* AlNi (space group R3̄m, rhombohedral), (0001) plane strained biaxially by +3%: PBE volume 13 Å³ per atom [experiment: unstrained AlNi (Pm-3m): volume = 11.96 Å³/atom (diffraction)]
* Na₂PF (space group P3, trigonal), [0001] axis strained by +1.5%, remaining dimensions unchanged: AM05 density of states within about 0.4 eV of the Fermi level 0.392 states/eV per atom
* ordered W₀.₅Mo₀.₅O₃ (space group Pmm2, orthorhombic): HSE06@PBE calculated smallest direct gap 2.303 eV
* CsTlClBr (space group P4mm, tetragonal): PBE energy of formation -1.5 eV per atom